Calculated properties

Rh4InAs3 (space group Imm2), (100) surface by r²SCAN → surface energy 1.3 J/m2
LiSrN (space group P4_2/mmc) by r²SCAN → energy of formation -0.6 eV/atom
SrHgSn (space group P6_3mc) by HSE → calculated band gap 0.0 eV
alpha-CuV2O6 by r2SCAN+U+rVV10 → largest atomic moment 0.71 μB, magnetisation 0.00 T, lead of parallel spins over the best other order -6 meV per magnetic atom; vs measured: ordered moment 0.7 μB (triclinic, for Cu, 0 K, powder neutron diffraction with NMR extrapolation)
KGe (space group P-43n) by r²SCAN → energy of formation -0.3 eV/atom
švenekite (CaH4As2O8) by r2SCAN+rVV10 → bulk modulus 49 GPa
CsO2 (space group C2/m) by r²SCAN (remark: the magnetic order is undecided) → largest atomic moment 0.32 μB, magnetisation 0.17 T
Na4Ni5O10 (space group P-1) by r2SCAN+U → energy of formation -1.3 eV/atom
(211)-oriented Na5GaGe2 surface (space group Ibam) by r²SCAN → surface energy 0.3 J/m2
Ti3Tc2Sn (space group P-3m1) by GGA-PBEsol → volume 16 Å³/atom
W3MoS8 (space group P-6m2) by r2SCAN+rVV10 → energy of formation -0.9 eV/atom
Fe8Co2Ga (space group C2/m) by PBEsol+DMFT at 600 K with a fixed double counting → magnetic ions' share of the states at the poorer edge of the gap by DMFT, taken as 0 if there is no gap or a wide band sets it 0.00 %, mean lasting moment of the Fe atoms by DMFT 1.89 μB
BaCa2Si3O9 (space group P-1) by r2SCAN+rVV10 → energy of formation -3.3 eV/atom
CaYRuH6 (space group F-43m) by r²SCAN → energy of formation -0.6 eV/atom
Sr3Ta2O8 (space group C2/m), non-spin-polarized by HSE → calculated band gap 5.6 eV
Li2SiO3 (space group Cmc2_1) by diffusion Monte Carlo on cohesion (with LDA's fixed nodes, against r2SCAN) → correction by diffusion Monte Carlo to the cohesive energy 0.01 eV per atom
Li2SnN2 (space group P-3m1) by HSE → calculated band gap 3.2 eV
(01-12)-oriented CeMo6S8 surface (space group R-3) by r2SCAN+rVV10 → work function 5.1 eV
zincblende MgSe by r²SCAN → net moment 0.0 μB/atom
TaCuGa2 (space group P4/mmm) by r²SCAN → density 10.96 g/cm³, energy above competing phases 40 meV/atom, cohesive energy 4.56 eV/atom, states at Fermi level 0.20 per eV per atom
SnV6O12 (space group R-3) by r2SCAN+U (remark: the magnetic order is undecided) → largest atomic moment 1.36 μB, magnetisation 0.61 T, size of the spin polarisation at Fermi level 100 %
CuMn2(PO4)2 (space group P21/c) by r2SCAN+U → bulk modulus 85 GPa
HoFeO3 perovskite by r²SCAN → energy of formation -2.9 eV/atom; vs measured: formation enthalpy -1364 kJ/mol, or -2.828 eV/atom (298.15 K, solid-state electrochemical cells and DSC)
Sr2Sn3O8 (space group P6_3mc) by HSE → calculated least direct gap 3.75 eV